{"compound": "tetragonal perovskite barium titanate", "system": "-0.75% biaxial strain in the (001) plane", "method": "PET-MAD-S 1.6 (machine-learned potential)", "strain energy per atom [meV atom⁻¹]": 1.269, "direction-averaged in-plane stress σip (positive for tension) [GPa]": -2.072}
{"compound": "In2AlN3", "space_group": "Cmc21", "system": "-3% uniaxial strain along [010]", "method": "DFT (PBEsol)", "volume [Å^3/atom]": 13.4}
{"compound": "TiNbSi4", "space_group": "Pmma", "method": "DFT (r2SCAN)", "volume [Å^3/atom]": 14.5}
{"compound": "WMoSe2Te2", "space_group": "P21/m", "method": "PBE+D3(BJ)", "formation energy from the elements [eV/atom]": -0.32}
{"compound": "HfMn6Ga4Al2", "space_group": "Immm", "method": "DFT (PBE)", "largest local magnetic moment (spin contribution) [μ_B]": 1.680}
{"compound": "KLiSnN2", "space_group": "P-4m2", "method": "DFT (PBE)", "calculated minimum direct band gap [eV]": 0.653}
{"compound": "Sn2SSe3", "space_group": "P3m1", "method": "DFT (PBE)", "N(E) within ~0.2 eV of EF [states/eV per atom]": 0.404}
{"compound": "MgO", "space_group": "F-43m", "method": "DFT (r2SCAN)", "bulk elastic modulus [GPa]": 130, "experiment": "MgO (periclase, Fm-3m): bulk modulus = 163 GPa"}
{"compound": "Fe4Pt3Pd", "space_group": "Cmmm", "system": "+0.5% biaxial strain in the (010) plane", "method": "EAM (force field)", "strain energy per atom [meV atom⁻¹]": 0.580, "direction-averaged in-plane stress σip (positive for tension) [GPa]": 1.439}
{"compound": "MgCu2O4", "space_group": "I41/a", "system": "at 6 GPa", "method": "DFT (PBE)", "volume [Å^3/atom]": 9.6}
{"compound": "SmMoFe11", "space_group": "Imm2", "method": "DFT (PBE)", "unit cell dimension a [Å]": 4.693, "lattice parameter b [Å]": 8.484, "c lattice constant [Å]": 8.559}
{"compound": "InBiSb4Se6Te3", "system": "two-dimensional (2D) nanosheet, +1.2% biaxial strain in its plane", "method": "r2SCAN+D4", "remark": "doubtful", "conduction band minimum below the vacuum level [eV]": 4.76}
{"compound": "tungsten trioxide (WO3)", "space_group": "Cmcm", "system": "+2.4% biaxial strain in the (010) plane, other dimensions held", "method": "HSE06@PBE", "calculated VBM–CBM gap [eV]": 2.85, "experiment": "unstrained WO3 (P21/c): band gap = 2.8 eV (approximate)"}
{"compound": "yttrium orthoaluminate (YAlO3)", "space_group": "R32", "system": "+1.2% uniaxial strain along [1-100]", "method": "DFT (PBEsol)", "remark": "doubtful", "harmonic mean of the directional hole effective masses [m_e]": 1.681}
{"compound": "CdIn2S4", "space_group": "Fmm2", "method": "DFT (PBEsol)", "volume [Å^3/atom]": 24.8, "experiment": "CdIn2S4 (Fd-3m): volume = 22.48 Å³/atom (diffraction)"}
{"compound": "YNiC2", "space_group": "Amm2", "system": "-2% biaxial strain in the (001) plane", "method": "PET-OMAD-S (machine-learned potential)", "strain energy per atom [meV atom⁻¹]": 8.205, "direction-averaged in-plane stress σip (positive for tension) [GPa]": -5.631}
{"compound": "AgCrTe2", "space_group": "R3m", "method": "revPBE+U", "magnetic moment per atom [μB per atom]": 0.76}
{"compound": "Ru9Rh", "space_group": "P-6m2", "system": "-2% biaxial strain in the (0001) plane", "method": "DFT (r2SCAN)", "calculated VBM–CBM gap [eV]": 0.00}
{"compound": "tetragonal TlS", "space_group": "I4/mcm", "method": "DFT (PBE)", "remark": "doubtful: the gap is so narrow that the bands may be crossed or inverted", "calculated VBM–CBM gap [eV]": 0.11, "experiment": "band gap = 0.9 eV"}
{"compound": "calcium iodide (CaI2)", "space_group": "P63mc", "method": "PBE+D3(BJ)", "volume [Å^3/atom]": 39.5}
{"compound": "Ba", "space_group": "Fm-3m", "method": "WC", "N(E) within ~0.2 eV of EF [states/eV per atom]": 1.664}
{"compound": "B3 aluminum phosphide", "method": "PBE+D4", "remark": "without LO-TO splitting", "top zone-centre optical mode [cm⁻¹]": 442, "experiment": "zone-centre TO phonon = 13.2 THz"}
{"compound": "PtCu", "space_group": "P4/mmm", "system": "at 9 GPa", "method": "DFT (PBEsol)", "unit cell dimension a [Å]": 2.706, "c lattice constant [Å]": 3.496, "theoretical density [g/cm³]": 16.78, "mean nearest-neighbour distance [Å]": 2.592, "d_min(Pt–first shell) [Å]": 2.592, "distance from Pt to its farthest first-shell neighbor [Å]": 2.706, "experiment": "PtCu (hongshiite, R-3m) at ambient pressure: density = 15.63 g/cm³"}
{"compound": "WMoS2Se2", "space_group": "P-6m2", "method": "PBE+D3(BJ)", "electron effective mass m* [m_e]": 0.50}